First-principles data

WZr3S2Se6 (P3m1), neutral selenium vacancy (site 3 of 6), 36-atom cell by LDA => density of states within about 0.4 eV of the Fermi energy 0.373 states/eV per atom
GaSBr (Pmmn), isolated sheet, 1 layer by PBE+D3(BJ)+SOC => ionization potential 6.37 eV
WSiC2 (R3m), (11-20) face, 9.3 Å film by PBE => E_vac − EF 4.61 eV
PtSTe (P3m1), neutral platinum vacancy, 27-atom cell, from the pure elements by SevenNet-0 (machine-learned potential) (remark: doubtful: it includes the strain energy of another functional's geometry) => defect formation enthalpy ΔHf 0.61 eV
MgRuSn4 (I4/mcm), neutral ruthenium vacancy, 24-atom cell, from the pure elements by r2SCAN => defect formation enthalpy ΔHf 2.48 eV
ScAsSe2Te (R3m) by PET-OMat-S+D3(BJ) (machine-learned potential) => average volume per atom 24.0 Å³ per atom
NaZnSb (P4/nmm), (100) face, 8.8 Å film by LDA => surface formation energy 0.57 J/m^2
vacancy-ordered double perovskite Rb2SnCl6 (Fm-3m) by PBEsol => a 10.10 Å, D_calc 3.237 g/cc, average nearest-neighbour interatomic distance 2.699 Å, average nearest-neighbor distance around Rb (CN = 12) 3.572 Å [expt.: a = 10.02 Å (single crystal, 105 K, single-crystal X-ray diffraction)]
c-BAs, (110) face, 5.1 Å film by LDA => E_vac − EF 5.61 eV
AuCuSn8 (C222) by r2SCAN (remark: doubtful: it includes the strain energy of another functional's geometry) => E_f 0.09 eV/atom
Cd2PbBr6, isolated sheet by WC (remark: doubtful: it includes the strain energy of another functional's geometry) => enthalpy of mixing from the two-dimensional end members PbBr2 and CdBr2 of the same structure type 7.444 meV atom⁻¹
Pb4SSe3 (Pmmm), neutral selenium antisite on the lead site (site 3 of 3), 32-atom cell, from the pure elements by PET-OMat-S (machine-learned potential) => defect formation enthalpy ΔHf 2.48 eV
ScAgGe, slab model of the (10-10) surface, about 8 Å thick (on the ordered crystal's own axes), with Cd for the outermost Ag by PBEsol => average nearest-neighbour interatomic distance 2.694 Å, geometric thickness (center to center of the outermost atoms) 6.462 Å, distance from a substituted site to the nearest host atom in the film 2.723 Å
Ni2CuSn (Ama2) by revPBE => computed E_gap 0.00 eV
InGaZnO4 (R3m), neutral oxygen vacancy (next to 3 Ga), 28-atom cell, from the pure elements by PBEsol => defect formation enthalpy ΔHf 4.31 eV
PdPt3S4 (Fmmm), neutral sulfur vacancy, 24-atom cell, from the pure elements by LDA (remark: doubtful: it includes the strain energy of another functional's geometry) => defect formation enthalpy ΔHf 4.41 eV
NbMo2WS3Se5 (Pm) by r²SCAN+rVV10 (remark: doubtful: it includes the strain energy of another functional's geometry) => mixing enthalpy with respect to Pm NbW3S3Se5 and Pm NbMo3S3Se5 -3.028 meV atom⁻¹
CdZn2O3 (P3m1), gallium-on-cadmium substitution, 1 in 4 by PBE => energy of substitution -1.99 eV
Pt4Si3Ge (Pm) by PET-OMat-S (machine-learned potential) => average volume per atom 15.7 Å³ per atom
In4TeSe2S (P3m1), Cl substituting for Se (site 2 of 2), 1 in 8 by PBE+D3(BJ) (remark: doubtful) => net μ_spin per cell 0.111 μB, maximum local spin moment 0.008 μB
SnGeO4 (P21/c), (001) surface, 9.8 Å film by PBEsol => EA 6.69 eV
rutile-type ZrO2 (P42/mnm) by MS2 (remark: doubtful: it includes the strain energy of another functional's geometry) => E_f -3.59 eV/atom [expt.: ZrO2 (P21/c): formation enthalpy = -1101 kJ/mol (at 298.15 K)]
PbO (P4/nmm), isolated sheet, 1 layer by r²SCAN+rVV10 => computed Eg (direct) 3.236 eV [expt.: bulk PbO (P4/nmm): smallest direct gap = 2.84 eV (300 K, optical absorption)]
InAlSbBi (R3m), (11-20) face, 6.9 Å film by HSE06 => ionization potential 4.84 eV